| compound | symmetry | system | theory | remark | result | experiment |
|---|---|---|---|---|---|---|
| BiSb3S3Te3 | Cm | sheet, 1 layer | r2SCAN meta-GGA | doubtful | ionization potential (IP) 5.46 eV | - |
| Hf4CN3 | No. 221 | - | DFT (PBE) | doubtful: it includes the strain energy of another functional's geometry | enthalpy of formation -1.52 eV atom⁻¹ | - |
| rock-salt strontium telluride(110) | No. 225 | 11.7 Å thin film | HSEsol | - | calculated minimum vertical band gap 2.074 eV | bulk SrTe (Fm-3m): smallest direct gap 3.6 eV (optical spectroscopy) |
| Y2Sc2InN5 | R3m | - | PET-MAD-S 1.6 (machine-learned potential) | - | enthalpy of formation -1.65 eV atom⁻¹ | - |
| Al4AsP3 | No. 215 | neutral As_P, supercell size: 32 atoms | HSE06@PBE | doubtful | calculated largest E_g near the Fermi energy 1.958 eV | - |
| Ru2WZr3Si3(010) | No. 38 | 17.8 Å thin film | BLYP | doubtful: it includes the strain energy of another functional's geometry | γ_surf 1.97 J/m² | - |
| ε-iron(10-11) | - | 7.5 Å thin film | PET-OMAD-S (machine-learned potential) | - | γ_surf 3.16 J/m² | Fe (Im-3m): mean surface energy 2.475 J/m² (extrapolated to 0 K, from the liquid's surface tension) |
| Ta2ZrC3 | No. 12 | - | DFT (PBEsol) | - | electronic DOS in a window of about ±0.4 eV centered on the Fermi energy 0.291 states/eV per atom | - |
| γ-zinc chloride | - | - | PBE+D3(BJ) | - | volume per atom 23.8 Å³/atom | ZnCl2 (P21/c): volume 25.33 Å³/atom (diffraction) |
| GeSiO4(110) | No. 20 | 14.9 Å thin film | PBE+D3 | - | calculated bandgap 4.31 eV | - |
| MgCaH4 | No. 11 | neutral V_H (site 3 of 4), supercell size: 24 atoms | DFT-LDA | doubtful: a missing or small moment may come from starting with too little spin, or none | calculated largest E_g near the Fermi energy 0.752 eV; calculated electronic gap between occupied and empty levels 0.000 eV | - |
| AlInO3 | P63/mmc | - | DFT (PBEsol) | - | a 3.254 Å; unit cell dimension c 11.90 Å | - |